RPBE predicts that MoW2Si6 (C222, No. 21) has a V/N of 13.7 Å³ per atom.
DFT-LDA gives Ta2Nb3C2N3 (Amm2) (+2% biaxial strain in the (001) plane) a V/N of 11.0 Å³ per atom.
GGA-PBE gives Sn3Ge (P-4m2) a V/N of 33.4 Å³ per atom.
GGA-PBEsol predicts that trigonal Se (P3121) (remark: doubtful: it relaxed to a cell whose proportions differ from the given one's by over 8%) has a V/N of 24.5 Å³ per atom. When it is measured, the volume is 27.26 Å³/atom (diffraction).
GGA-PBE predicts that orthorhombic tridymite (SiO2) (C2221) (+3% biaxial strain in the (100) plane) has a V/N of 17.0 Å³ per atom. Experiment gives unstrained SiO2 (C2221) a volume of 15.08 Å³/atom (diffraction).
MACE-MPA-0 (machine-learned potential) gives lanthanum hexaboride (Pm-3m, No. 221) (external pressure of 2 GPa) a V/N of 10.3 Å³ per atom. In experiments on LaB6 (Pm-3m) at ambient pressure, the volume is 10.26 Å³/atom (diffraction).
GGA-PBEsol predicts that sodium triselenide (Cmc2_1, No. 36) has a V/N of 23.7 Å³ per atom.
PET-OMAD-S (machine-learned potential) predicts that VTaO5 (I4mm, No. 107) has a V/N of 16.9 Å³ per atom. In experiments on VTaO5 (Pnma), the volume is 16.19 Å³/atom (diffraction).
DFT-LDA gives epsilon-iron monosilicide (under biaxial strain of +1.6% in the (001) plane) a V/N of 10.7 Å³ per atom.
r2SCAN+D3(BJ)-ATM predicts that caesium hexafluorosilicate (Fm-3m, No. 225) has a V/N of 19.2 Å³ per atom. In the lab, it shows a volume of 19.52 Å³/atom (diffraction).
r²SCAN gives HfSn2PtSe8 (C2/m) a V/N of 26.0 Å³ per atom.
PET-OMat-S (machine-learned potential) gives Al2GaN2As (Imm2, No. 44) a V/N of 14.1 Å³ per atom.
PET-OMat-S (machine-learned potential) gives Nb8C5N (Cmmm, No. 65) a V/N of 12.7 Å³ per atom.
GGA-PBE gives AgRh3B4 (Pmm2, No. 25) (uniaxially strained by +1% along [001]) a V/N of 10.7 Å³ per atom.
GFN1-xTB (tight binding) predicts that ordered Sn0.2Si0.8C (P3m1, No. 156) (uniaxially strained by +1.5% along [11-20]) has a V/N of 11.8 Å³ per atom.
MACE-MPA-0 (machine-learned potential) predicts that CrWO6 (P4/mmm, No. 123) (under biaxial strain of -3% in the (001) plane) has a V/N of 12.9 Å³ per atom.